Crystal & Symmetry & Theory & Remark & Volume [Å³/atom] & measured \\
\hline
NbSTe & R3m & PBE+D3(BJ) & - & 22.1 & - \\
FeRu & Fd-3m & optB88-vdW & not the ground state & 12.8 & - \\
rhombohedral ordered CdS0.25Se0.25Te0.5 & R3m, no. 160 & PBEsol & - & 30.2 & - \\
Cs2LiAgCl4 & P4mm & PBE & - & 31.3 & - \\
BiSbSe$_{2}$Te & P2/m & PBE+D3(BJ) & - & 29.0 & - \\
pyrochlore O$_{7}$Sn$_{2}$Ta$_{2}$ & - & SevenNet-0 (machine-learned potential) & - & 14.1 & volume 13.08 Å³/atom (diffraction) \\
AsIn$_{3}$Sb$_{2}$ & P3m1 & SevenNet-0 (machine-learned potential) & - & 34.2 & - \\
TiIrO4 & Cmmm & MACE-MPA-0 (machine-learned potential) & - & 11.1 & - \\
C$_{3}$Hf$_{2}$N$_{3}$NbZr$_{3}$ & P31m & PBE & - & 12.2 & - \\
Co$_{2}$MoSi$_{2}$Ti & Pmc2$_{1}$ & PET-OMat-S (machine-learned potential) & - & 12.8 & - \\
AlCuO$_{8}$W$_{2}$ & C2/c & PBE & - & 10.7 & - \\
Li$_{4}$OS & P4/mmm & PBE & - & 11.7 & - \\
HfO$_{8}$Ti$_{2}$V & P$\bar{1}$ & PET-OMat-S (machine-learned potential) & - & 11.1 & - \\
pyrite-type PdSe$_{2}$ & - & PET-OMAD-S (machine-learned potential) & - & 19.4 & PdSe2 (Pbca): volume 21.20 Å³/atom (diffraction) \\
anti-CdI2-type CTa$_{2}$ & - & PBEsol & - & 13.6 & volume 13.77 Å³/atom (293 K, diffraction) \\
TaAsBr & R3m & PBE+D3(BJ) & - & 21.6 & - \\
Li$_{2}$Te$_{4}$Zn$_{3}$ & P$\bar{4}$3m & SevenNet-0 (machine-learned potential) & - & 27.5 & - \\
CdMg$_{2}$Se$_{2}$Te$_{2}$Zn & Cmm2 & PBE & - & 30.0 & - \\
ThCr2Si2-type As$_{2}$LaPd$_{2}$ & - & SevenNet-0 (machine-learned potential) & - & 20.0 & - \\
AgAl$_{3}$ & P2/c & PET-OMAD-S (machine-learned potential) & - & 16.3 & - \\
TiV3Pd4Si4 & Pm & PBEsol & - & 13.8 & - \\
SSb$_{4}$Se$_{2}$Te$_{3}$ & C2/m & PBE & - & 31.4 & - \\
CdTe$_{2}$Zn & P$\bar{4}$m2 & r2SCAN & - & 31.8 & - \\
Sc2YInO6 & R3 & SevenNet-l3i5 (machine-learned potential) & - & 12.9 & - \\